First-principles data

Pt2ZnIn2 (No. 164), at 8 GPa by r2SCAN+SOC => volume 17.6 Å³ per atom
ZrSi3C2Ge2 (P-4m2) by PBEsol => volume 15.1 Å³ per atom
Cu3Fe2Co (No. 6), at 2 GPa by PBEsol => longest distance from Fe to its first shell of neighbours 2.629 Å, change in volume -1.064 %
BClBrI (No. 11), +1% biaxial strain in the (010) plane by r2SCAN+D3(BJ) => volume 33.1 Å³ per atom
MgFe2O3 (No. 71), on the lattice of MgCu2O3 by PBEsol => magnetic moment 1.33 μB per atom
SiO2 (silica) (No. 5) by BKS (force field) => volume 17.6 Å³ per atom; vs expt.: SiO2 (P3121): volume = 12.62 Å³/atom (diffraction)
Mg2PN3 (No. 36), +1.2% biaxial strain in the (100) plane by SCAN => hole mass (harmonic mean over directions) 1.177 m_e
Be8CoIrAl2 (No. 115), at 1.5 GPa by r²SCAN => hole mass (harmonic mean over directions) 0.300 m_e, median energy of the optical transitions 3.013 eV